Simulation summary

Q: What does HSEsol give for Al1 H1 Si1 Sr1(11-20) surface (P3m1, trigonal) (16.8 Å film)?
A: The theoretical band gap is 1.12 eV.
Measurements on bulk Al1 H1 Si1 Sr1 (P3m1) find an optical gap of 0.63 eV (at an unstated temperature, by optical absorption).

Q: What does MGGAC give for In3 Na4 Rh1 Se8 (R-3m, rhombohedral) (remark: doubtful)?
A: The harmonic average of the effective mass of holes over crystal directions is 0.981 mₑ.

Q: What does PBEsol give for F1 H1 Zr2 (P-4m2, tetragonal)?
A: The average volume per atom is 14.1 Å³/atom.

Task: estimate the HSE06 result for an As dopant on a Sb site (next to 3 Ga and 1 In) in Ga3 In1 P1 Sb3 (P1, triclinic) (1 in 12).
Answer: theoretical E_gap (HOMO-LUMO) 0.110 eV

Task: estimate the PBEsol+DMFT result for Ag3 Mn3 Na3 S1 Te5 (Cm, monoclinic) (close pair) (remark: not the ground state).
Answer: largest long-lived d-shell local moment in the paramagnetic state 4.831 μ_B and largest equal-time local magnetic moment of any d shell 4.849 μ_B

Q: What does r2SCAN+D3(BJ) give for Al3 Ir1 La1(100) surface (I4mm, tetragonal) (6.4 Å film)?
A: The mean density of states in a window of roughly ±0.2 eV centred on EF is 0.675 states/eV per atom.

Q: What does r²SCAN give for a neutral N vacancy in As1 La1 N1 Ru1 (P4/nmm, tetragonal) (32-atom cell)?
A: The mean density of states in a window of roughly ±0.4 eV centred on EF is 0.435 states/eV per atom.

Task: estimate the M06-SX result for Al1 Ge1 S3 (P-31m, trigonal).
Answer: threshold energy for strong absorption (10 per micrometer) 3.820 eV, R at 589 nm 19.95 %, refractive index at a wavelength of 589 nm 2.615, Im(ñ) at 589 nm 0.000, refractive index at a wavelength of 193 nm 2.956 and Im(ñ) at 193 nm 1.399

Q: What does PBEsol give for a neutral Si self-interstitial in Ni1 Si2 Sr1 (R3m, rhombohedral) (32-atom cell, from the pure elements)?
A: The defect formation enthalpy ΔHf is 1.25 eV.

Q: What does PBEsol give for the (10-10) surface of PtTe (P63/mmc) (3.7 Å film)?
A: The surface energy per unit area is 0.41 J m⁻².

Task: estimate the r2SCAN+SOC result for a neutral Ti-on-Sn antisite in Zr2TiSn (P4/mmm) (32-atom cell, from the pure elements).
Answer: defect formation enthalpy ΔHf 1.50 eV

Task: estimate the SOGGA result for Bi2 O6 U1 (P-3m1, trigonal) (remark: doubtful: it includes the strain energy of another functional's geometry).
Answer: formation energy -2.09 eV per atom